Computed values

At the MACE-MPA-0 (machine-learned potential) level, intermetallic Ba₂La₄FeCo (R3m, no. 160) (superlattice, 1/1 stacking) shows a volume per atom of 37.0 Å³ per atom.
According to r²SCAN, Ni₄AlGaSi₂Ge₄ (P1, no. 1) (superlattice, 2/2 stacking) has a ρ_calc of 6.756 g/cc, an average distance from each atom to its closest neighbor of 2.413 Å, a lattice parameter along the a axis of 5.610 Å, a lattice constant b of 5.996 Å, a c-axis lattice parameter of 11.21 Å and a mean separation ⟨d⟩ between aluminum and its 10 closest neighbors of 2.636 Å.
At the PET-OMAD-S (machine-learned potential) level, RbScSeS (Pm) (3 + 3 superlattice) shows a volume per atom of 25.1 Å³ per atom.
According to rev-vdW-DF2, an isolated sheet of InSb₂Te₄ (remark: doubtful) has a DOS near E_F (about ±0.2 eV) of 0.541 states/eV per atom.
Experiment gives RhGa (Pm-3m) a formation enthalpy of -146.4 kJ/mol (powder, high-temperature direct synthesis calorimetry). According to RPA@r2SCAN, B2 RhGa has an enthalpy of formation of -0.74 eV atom⁻¹.
According to LDA, intermetallic IrRhCo₈ (P2/m, no. 10) (superlattice, 1/1 stacking) has a magnetic moment per atom of 1.17 Bohr magnetons per atom.
According to GGA-PBEsol, KRbBr2F2 (Cmmm) (1 + 1 superlattice) has a volume per atom of 24.9 Å³ per atom.
According to r²SCAN, intermetallic LaScPd₂In₂ (P3̄m1, no. 164) has a volume per atom of 22.4 Å³ per atom.